Within SevenNet-0 (machine-learned potential), cubic ordered Cd₀.₂₅Zn₀.₇₅S [#215] is found to have a B_0 of 66 GPa.

Within LDA, B1 InN (constrained to the ScN lattice) is found to have a B_0 of 340 GPa. In experiments on InN (rock-salt, Fm-3m), the bulk modulus is 163 GPa (high-pressure phase, zero-pressure value, energy-dispersive XRD).

tetragonal ZrGeO₄ [#113] was studied in rigid-ion Morse (force field), where its B_0 equals 266 GPa. When ZrGeO4 (I41/a) is measured, the bulk modulus is 238 GPa (high-pressure angle-dispersive powder X-ray diffraction).

monoclinic ZnAl₂ZrN₄ [#6] was studied in PET-OMat-S (machine-learned potential), where its B_0 equals 158 GPa.

cubic W₂Cu [#225] was studied in EAM (force field), where its B_0 equals 197 GPa.

alpha-CsSnI₃ was studied in PBEsol+D3(BJ) (remark: doubtful: differences from other cells or methods may come from unequal k-meshes, smearings or other settings), where its B_0 equals 20 GPa.

Within PET-OMAD-S (machine-learned potential), orthorhombic W₅MoN₆ [#25] is found to have a B_0 of 354 GPa.

orthorhombic Fe₆CoNi [#38] was studied in PET-OMat-S (machine-learned potential), where its B_0 equals 163 GPa.

rhombohedral ordered Cs₀.₅Na₀.₅F [#166] was studied in revPBE, where its B_0 equals 27 GPa.

Within PET-OMat-S (machine-learned potential), hexagonal Mn₂SbPb [#187] is found to have a B_0 of 54 GPa.

Within GGA-PBEsol, zinc blende InSb is found to have a B_0 of 41 GPa. Experiment gives it a bulk modulus of 47.4 GPa (zincblende).

monoclinic In₄Al₄N₅P₃ [#6] was studied in PET-OMat-S (machine-learned potential), where its B_0 equals 105 GPa.

VB [Fm-3m] was studied in LDA, where its B_0 equals 261 GPa.

Within GGA-PBEsol, CsCl-type MgLi is found to have a B_0 of 26 GPa.

Within MACE-MPA-0 (machine-learned potential), AlN [Fm-3m] is found to have a B_0 of 249 GPa. Measurements on it find a bulk modulus of 295 GPa (powder, diamond anvil cell equation of state).

rhombohedral ordered ZnS₀.₈Te₀.₂ [#160] was studied in PET-OMAD-S+D3(BJ) (machine-learned potential), where its B_0 equals 72 GPa.

beta-GaN was studied in r2SCAN+D4, where its B_0 equals 204 GPa. Experimentally, GaN (P63mc) has a bulk modulus of 200 GPa (recommended rounded value).

Within SevenNet-0 (machine-learned potential), trigonal InGaAlP₃ [#156] (constrained to the InGaAlAs₃ lattice) is found to have a B_0 of 35 GPa.

trigonal GaAlPSb [#156] was studied in GGA-PBEsol, where its B_0 equals 62 GPa.

Within PET-OMAD-S (machine-learned potential), rock-salt SiC [Fm-3m] is found to have a B_0 of 259 GPa. When SiC (phase not stated) is measured, the bulk modulus is 217 GPa (ceramic, hot-pressed).

Within GFN1-xTB (tight binding), hexagonal MoIr₉ [#187] is found to have a B_0 of 188 GPa.

Within GGA-PBEsol, tetragonal Nb₂Cu [#123] is found to have a B_0 of 159 GPa.

Within BLYP+D3, monoclinic ordered Cd₀.₅Hg₀.₅Cl₂ [#12] is found to have a B_0 of 38 GPa.

cubic C [#227] was studied in MACE-MPA-0 (machine-learned potential), where its B_0 equals 359 GPa. As measured, it has a bulk modulus of 442 GPa (diamond).